Formula, Symmetry, Case, Theory, Remark, Result, lab value
MgO₇Zn₆, C2/m, "+2.4% strain along the [010] axis, no transverse cell relaxation", PBEsol, -, CBM effective mass 0.19 m₀, -
diniobium pentoxide, Pmmn, -, AM05, -, E_form -2.75 eV per atom, "Nb2O5 (high-temperature form, P2/m): formation enthalpy -454 kcal/mol (298 K)"
zirconium disulphide, -, "ultrathin sheet, uniaxial ε = -1.5% along the shortest lattice translation", LDA, -, valence band maximum below the vacuum level 6.39 eV, -
alpha-lithium aluminium oxide, R3̄m, (112̄0) plane strained biaxially by -0.5%, PBEsol, -, cell volume per atom 8.1 Å^3/atom, unstrained LiAlO2 (P41212): volume 10.52 Å³/atom (diffraction)
WMoSe4, -, sheet, PBEsol, -, ⟨dNN⟩ 2.529 Å; thickness t measured between outermost atomic centres 3.742 Å; unit-cell parameter a 3.244 Å; unit cell dimension b 5.885 Å; average of the 3 shortest interatomic distances from the Se site 2.554 Å, -
Hf₅Sc, P6̄2m, at 4 GPa, LDA, -, "near-Fermi-level density of states (DOS, window half-width ≈ 0.2 eV) 0.641 states/eV per atom", -
Fe₈Hf₃Nb, P3m1, "+1.6% strain along the [0001] axis, no transverse cell relaxation", LAK, -, net magnetic moment μ 1.31 Bohr magnetons per atom, -
Al₂RhRu, P4/mmm, +2% [110] uniaxial strain, TPSS, -, calculated band gap Eg 0.00 eV, -
HfSi₆Ta₂, C222, at the lattice parameters of Ta₂VSi₆, LAK, -, "near-Fermi-level density of states (DOS, window half-width ≈ 0.2 eV) 0.181 states/eV per atom", -
W5MoN6, P-6m2, -, PBE, -, "near-Fermi-level density of states (DOS, window half-width ≈ 0.4 eV) 0.527 states/eV per atom", -
AgAuS, Cmcm, -, MS2, doubtful: it includes the strain energy of another functional's geometry, E_form 0.17 eV per atom, -
AgAu₂N, P4/mmm, (001) plane strained biaxially by +1%, PBEsol, -, calculated band gap Eg 0.00 eV, -